DFT results

Crystal & Symmetry & Case & experiment & Method & Remark & Result \\
\hline
WRu2Pt & Amm2 & - & - & r2SCAN & - & mean density of states in a window of roughly ±0.2 eV centred on EF 0.709 states/eV per atom \\
CrCo & Pnma & at 10 GPa & - & MEAM (force field) & - & mean atomic volume 10.8 A^3/atom \\
GaMnZr2Hf3Sb2 & Amm2 & magnetic ordering: ferromagnetic & - & TPSS & - & net magnetization 0.37 μB per atom \\
MnTiAs & P-62m & - & - & PBEsol+DMFT & - & long-time d-shell moment in the paramagnet (maximum over sites) 0.835 μB; maximum instantaneous local moment of a d shell 2.133 μB; quasiparticle mass enhancement 1.994 \\
Bi2Zn2KCs & P-3m1 & - & - & HSE06 & - & mean atomic volume 36.5 A^3/atom \\
SnHf2GeO8 & I-4m2 & sheared by +1.5% between the [110] and [001] axes & - & HSE06 & - & computed direct band gap 5.089 eV \\
Al2CaS4 & I422 & - & Al2CaS4 (Fddd): optical gap 4.83 eV (at 13 K, by optical absorption, on a single crystal) & GW (G0W0@r2SCAN) & - & computed Eg 5.42 eV \\
SnCaTe2 & P4/mmm & - & - & vdW-DF-cx & doubtful: the differences between the cells may be largely numerical noise or rounding & VRH shear modulus G 21.31 GPa; VRH Young's modulus 54.18 GPa; elastic modulus C11 73.86 GPa; elastic modulus C12 41.28 GPa; elastic modulus C13 4.82 GPa; elastic modulus C33 105.9 GPa \\
LaRhPdSbAs & P4/nmm & -4.5% biaxial strain in the (001) plane & - & PET-OMat-S (machine-learned potential) & - & mean atomic volume 20.2 A^3/atom \\
Ga4CoRuSc3 & P-6 & - & - & SevenNet-l3i5 (machine-learned potential) & without LO-TO splitting & top zone-centre optical mode 248 cm^-1 \\
Ga3In2Mg3 & Immm & - & - & PBEsol & - & heat of formation -0.09 eV atom⁻¹ \\
AlMn & Pm-3m & tetrahedral spin order & - & HISS & doubtful: it includes the strain energy of another functional's geometry & energy relative to the ferromagnetically initialized state 88.07 meV per Mn atom \\
AlIn3As2Sb2 & Pmm2 & - & - & r2SCAN & doubtful: the gap is so narrow that the bands may be inverted & hole eff. mass (directional harmonic avg.) 0.058 m_0 \\
HfBaN2O8 & P-3m1 & - & - & r2SCAN & - & photon energy at which the absorption coefficient reaches 10 μm⁻¹ 5.072 eV; reflectivity R(λ = 589 nm) 8.725 %; RI at 589 nm 1.838; extinction coefficient at 589 nm 0.000; RI at 193 nm 2.374; extinction coefficient at 193 nm 0.384 \\
CdSb2 & Pa-3 & - & - & PET-MAD-S 1.6 (machine-learned potential) & - & mean atomic volume 29.3 A^3/atom \\
pyrite-type PbO2 & Pa-3 & under uniaxial strain of +3% in the [111] direction & unstrained PbO2 (P42/mnm): volume 13.87 Å³/atom (diffraction) & GAM & - & mean atomic volume 14.0 A^3/atom \\